First-principles data

Ga4PN2Sb (Pm) / SevenNet-0 (machine-learned potential) (remark: doubtful: it relaxed to a cell whose proportions differ from the given one's by over 8%) / atomic volume 17.7 Å^3/atom
Cd5S2Se3 (No. 166) / r²SCAN / lowest optical-branch frequency at the BZ center (negative for an imaginary mode) 30.52 cm^-1
Ba2CrSbO6 (No. 225) / r²SCAN / lowest optical-branch frequency at the BZ center (negative for an imaginary mode) 133.3 cm^-1
CaPbS2 (No. 166) / AFQMC / cohesive energy per atom 4.332 eV atom⁻¹
GdCo2IrPt2 (No. 74) / PBEsol+DMFT / largest local d moment surviving at long times in the paramagnet 0.995 Bohr magnetons / maximum equal-time d-shell moment 1.677 Bohr magnetons / QP mass enhancement 2.120
Rb2SrMgSb2 (No. 115) / WC / calculated band-gap energy 0.95 eV
Ca3YLu2Co6 (No. 65) / LDA / electronic density of states near the Fermi level (within about 0.4 eV) 1.548 states/eV per atom
SrPdCuGe2 (No. 119), 4 GPa / SG4 / atomic volume 18.0 Å^3/atom
MgZn6Se6Te (No. 160) / r²SCAN / heat of formation -0.84 eV atom⁻¹
MgSnO3 (P21/m) / QSGW / calculated band-gap energy 5.76 eV [experimental value: MgSnO3 (phase not stated): optical gap = 3.38 eV (film, direct allowed, spray-deposited from 1:1 Mg:Sn solution, annealed at 500 C, Tauc plot)]
CdSnO3 (cadmium metastannate) (No. 11), under uniaxial strain of -1.5% in the [010] direction / PBEsol (remark: doubtful) / average ε_∞ 4.594 / long-wavelength refractive index n_∞ averaged over polarisation directions 2.143
MgTiF6 (Fm-3m), on the lattice of MgZrF6 / HSE06 / mean NN distance 1.921 Å / ⟨d_NN⟩ (Ti site, 6-fold coordination) 1.896 Å
CaLaAgGa (No. 216), using the CaLaCuGa cell parameters / PBEsol / electronic density of states near the Fermi level (within about 0.2 eV) 0.649 states/eV per atom / mean Fermi speed 4.542 10⁵ m/s
WNb2AlC2 (P3m1) / PET-OMat-S (machine-learned potential) / compression modulus 203 GPa
Cs2HgI (No. 63) / r²SCAN+SOC / atomic volume 55.9 Å^3/atom
galena (lead sulfide) (No. 225), (111)-plane biaxial strain: +1% / r²SCAN (remark: without LO-TO splitting) / maximum zone-center phonon frequency (no LO-TO splitting) 46 cm^-1 [experimental value: unstrained PbS (Fm-3m): highest zone-centre phonon = 65.04 cm⁻¹ (300 K, zone-centre TO phonon)]
PbGeSe2 (P4/nmm) / HSEsol / calculated band-gap energy 0.50 eV
Hg2AgInSe4 (No. 121) / LDA / atomic volume 27.3 Å^3/atom
HfTaIn4 (No. 123) / MACE-MPA-0 (machine-learned potential) / lowest optical-branch frequency at the BZ center (negative for an imaginary mode) 55.14 cm^-1
TlSeO3F (No. 11) / PBEsol / electron effective mass 0.69 m_e
Ni2CuAl (No. 123) / PBEsol / heat of formation -0.42 eV atom⁻¹ [experimental value: Ni2CuAl (alloy, Pm-3m): formation enthalpy = -155.6 kJ/mol, or -0.4032 eV/atom (high-temperature direct reaction calorimetry)]
K2AlInO4 (P2/m) / MACE-MPA-0+D3(BJ) (machine-learned potential) / atomic volume 13.0 Å^3/atom
Ba4ZnCd (Cmmm) / HSE06 / lowest optical-branch frequency at the BZ center (negative for an imaginary mode) 41.91 cm^-1
PtAu2 (No. 12), under uniaxial strain of -1.2% in the [100] direction / AM05 / electronic density of states near the Fermi level (within about 0.2 eV) 0.558 states/eV per atom